Crystal; Symmetry; System; Functional; Remark; Result; observed
chalcopyrite ZnSnAs₂; -; -; MACE-MPA-0 (machine-learned potential); -; energy of formation -0.20 eV/atom; formation enthalpy = -0.152 eV/atom
LaTaFeSn₂; Cmme, no. 67; 1 + 1 superlattice; BEEF-vdW; -; "density of states within about 0.4 eV of the Fermi level 0.724 states/eV per atom; spin polarisation near the Fermi level -5.63 %; largest spin moment on one atom 2.608 μB"; -
GdH₃; P6₃/mmc, no. 194; -; r²SCAN; -; "density of states within about 0.4 eV of the Fermi level 0.024 states/eV per atom; spin polarisation near the Fermi level 68.07 %; largest spin moment on one atom 6.772 μB"; -
CuInSeS; I2₁2₁2₁, no. 24; 1 + 1 superlattice; PBEsol; -; volume 22.4 Å³/atom; -
Hf2C; P-3m1; -; SOGGA; -; volume 16.0 Å³/atom; -
Ta₂Ti₂WRu₃; P4/mmm, no. 123; 4 + 4 superlattice; HISS+SOC; -; calculated band gap 0.00 eV; -
LiNbO3-type ZnGeO₃; -; -; HSE06+BSE; -; "reflectance at 589 nm 12.05 %; refractive index at 589 nm 2.063"; -
SnSeS; P3m1, no. 156; 4 + 4 superlattice; MVS; -; mean electron mass 0.40 m_e; -
AgInSeS; R-3m, no. 166; 2 + 2 superlattice; PBEsol; -; energy of formation -0.35 eV/atom; -
LiAuP₂; Cc, no. 9; -; MACE-MPA-0 (machine-learned potential); -; "shear modulus (Hill average) 15.39 GPa; Young's modulus (Hill average) 41.93 GPa; Poisson's ratio (Hill average) 0.362; longitudinal speed of sound in a polycrystal 3.425 km/s; transverse speed of sound in a polycrystal 1.594 km/s; elastic Debye temperature 203.1 K"; -
NbVSe₄; R3m, no. 160; 2 + 2 superlattice; r²SCAN+D3(BJ); -; energy of formation -0.90 eV/atom; -
ZrMoMgC; P6₃mc, no. 186; -; OFR2; -; calculated band gap 0.00 eV; -
Y₂ZnMg; P4/mmm, no. 123; -; r²SCAN; -; "density 4.422 g/cm³; mean distance to the nearest neighbour 3.145 Å; lattice constant a 3.638 Å; lattice constant c 7.588 Å; mean distance from Mg to its 8 nearest neighbours 3.310 Å"; -
Ti₄Ga₂GeC; P-6m2, no. 187; 2 + 2 superlattice; SevenNet-0 (machine-learned potential); -; energy of formation -0.65 eV/atom; -
BaSrMg₄Cu₂In₂; P4mm, no. 99; 2 + 2 superlattice; vdW-DF-cx; -; calculated band gap 0.00 eV; -
In2Se; R-3m; -; HISS; -; density of states within about 0.4 eV of the Fermi level 0.266 states/eV per atom; -
TiCo₂AsP; P-3m1, no. 164; 2 + 2 superlattice; r²SCAN; doubtful: the average over energy may be far from the value at the Fermi level itself, and can even change the other way; density of states within about 0.4 eV of the Fermi level 0.745 states/eV per atom; -
NbCo4Cu; F-43m; -; OFR2; doubtful; "reflectance at 589 nm 60.92 %; refractive index at 589 nm 3.293; extinction coefficient at 589 nm 3.908; refractive index at 193 nm 0.822; extinction coefficient at 193 nm 2.165"; -
HfNiAuSi2; I-4m2; -; r²SCAN; -; volume 15.1 Å³/atom; -
WSTe; -; two-dimensional (2D) nanosheet, two layers, turned 180°, S over W; HSE06@PBE; -; calculated smallest direct gap 0.985 eV; -
CsLaCdS₃; Cmcm, no. 63; -; PBEsol; -; median energy of the optical transitions 5.673 eV; -
TaTi; Pmma; 2 + 2 superlattice; r²SCAN; -; mean distance from Ta to its 11 nearest neighbours 2.955 Å; -
Pd₃Cd; P6₃/mmc, no. 194; -; PBEsol; -; volume 15.5 Å³/atom; -
Zr₂Fe₃W; R-3m, no. 166; -; PBEsol+DMFT; -; "largest lasting moment of a d shell in the paramagnet 0.805 μB; largest instantaneous moment of a d shell 1.986 μB; mass enhancement of the quasiparticles 1.849"; -
MoPt2-type VPt₂; -; -; HSEsol+SOC; -; volume 13.9 Å³/atom; volume = 14.39 Å³/atom (diffraction)
TaNbPd₆; Pmm2, no. 25; 1 + 1 superlattice; PBEsol; -; volume 15.0 Å³/atom; -
MgAsP; I2₁2₁2₁, no. 24; 1 + 1 superlattice; r²SCAN; -; energy of formation -0.43 eV/atom; -
LaTeO; Cmce, no. 64; -; PBEsol; -; energy of formation -2.44 eV/atom; -
Rh₅Pb; Cmmm, no. 65; -; PET-OMat-S (machine-learned potential); -; bulk modulus 193 GPa; -
In₂H₂SeS; P-1, no. 2; 2 + 2 superlattice; PET-OMAD-S+D3(BJ) (machine-learned potential); doubtful: it relaxed to a cell whose proportions differ from the given one's by over 8%; bulk modulus 19 GPa; -
AlGa; C2/m, no. 12; 4 + 4 superlattice; PET-MAD-S 1.6 (machine-learned potential); -; volume 17.6 Å³/atom; -
PtRhCo₈; P4/m, no. 83; 1 + 1 superlattice; r²SCAN; -; calculated band gap 0.00 eV; -